First-principles data

WHfO₅ (space group I4mm) | DFT-LDA | calculated min. direct gap 1.309 eV
AlCuAsCl (space group R3m), +2.4% (0001) biaxial strain, out-of-plane dimension fixed | HSE03 | calculated min. direct gap 2.137 eV
TaAgCs₂S₄ (space group Fddd) | r2SCAN meta-GGA | calculated min. direct gap 2.959 eV
rock-salt TlBr (space group Fm-3m), +1.2% uniaxial strain along [001] | DFT (PBE) | calculated min. direct gap 2.324 eV [expt.: unstrained TlBr (Pm-3m): smallest direct gap = 3.05 eV (optical)]